DFT results

formula & symmetry & case & functional & remark & result & observed \\
\hline
zinc-blende CdTe & F-43m & +2.25% biaxial strain in the (111) plane & DFT (PBEsol) & - & a-axis lattice constant 6.529 Å; crystal density 5.734 g cm⁻³; average nearest-neighbor distance 2.809 Å; min. Te–1NN distance 2.809 Å; longest Te bond length in the first coordination shell 2.834 Å; strain perpendicular to the (111) plane -1.804 % & unstrained CdTe (cubic, F-43m): density 5.86 g/cm³; unstrained CdTe (zincblende, F-43m): a = 6.482 Å (298 K) \\
rock-salt BrNa & Fm3̄m, cubic & at 2 GPa & DFT (PBE) & - & CBM effective mass 0.31 mₑ & - \\
CNTaTi & P4/mmm, tetragonal & - & DFT (PBEsol) & - & crystal density 10.35 g cm⁻³; average nearest-neighbor distance 2.159 Å; a-axis lattice constant 3.078 Å; c 4.317 Å; average distance from the Ti site to its 6 nearest neighbors 2.171 Å & - \\
rock-salt CTi & - & - & AM05 & - & volume per atom 9.9 Å³ per atom & volume 10.13 Å³/atom (diffraction) \\
alpha-MoB2 & P6/mmm & - & DFT (PBEsol) & without LO-TO splitting & highest Γ-point phonon frequency 867 cm⁻¹ & - \\
CdS₂Zn & P3m1, trigonal & - & PET-OMAD-S (machine-learned potential) & - & c44 20.17 GPa; Poisson's ratio (Voigt–Reuss–Hill average) 0.342; polycrystalline longitudinal elastic wave velocity vl 4.597 km/s; transverse wave speed cT in a polycrystalline solid 2.251 km/s; ΘD (elastic) 269.1 K & - \\
CuPt-ordered GaInP₂ & - & - & DFT-LDA & - & hole effective mass mh* harmonically averaged over directions 0.147 mₑ & - \\
zinc-blende InP & F4̄3m, cubic & +2% biaxial strain in the (111) plane & DFT (PBEsol) & doubtful: the gap is so narrow that the bands may be inverted & CBM effective mass 0.03 mₑ & unstrained InP (F-43m): electron mass 0.077 m_e (conductivity) \\
AlNbRu₂ & P4/mmm, tetragonal & - & DFT (PBEsol) & - & bulk modulus B0 239 GPa & - \\
BaIr2P2 & I4/mmm & - & DFT (PBEsol) & - & DOS near EF (about ±0.2 eV) 0.517 states/eV per atom; GH 56.00 GPa; Young's modulus E in the Hill approximation 143.7 GPa; c11 248.2 GPa; c12 113.6 GPa; c13 55.75 GPa & - \\
cristobalite-like GeSe₂ & I4̄2d, tetragonal & - & DFT (PBE) & - & CBM effective mass 0.80 mₑ & - \\
2H-S₂Sn & - & - & PBE+D3(BJ) & - & CBM effective mass 0.38 mₑ & - \\
Li3In2 & R-3m & +4.5% shear strain between [1-100] and [0001] & DFT (PBEsol) & - & electrical resistivity at 300 K 11.7 μΩ-cm & - \\
BrCsO₃ & R3m, rhombohedral & - & DFT (PBEsol) & - & GH 10.46 GPa; Young's modulus E in the Hill approximation 26.24 GPa; c11 38.27 GPa; c12 12.38 GPa; c13 9.68 GPa; c33 24.50 GPa & - \\
Al₂Ni & P3̄m1, trigonal & - & EAM (force field) & doubtful: it relaxed to a cell whose proportions differ from the given one's by over 8% & volume per atom 14.8 Å³ per atom & - \\
A15 IrV₃ & Pm3̄n, cubic & - & DFT (PBEsol) & - & crystal density 10.83 g cm⁻³; average nearest-neighbor distance 2.435 Å; a-axis lattice constant 4.730 Å; average distance from the Ir site to its 12 nearest neighbors 2.644 Å & a = 4.786 Å (Cr3Si type) \\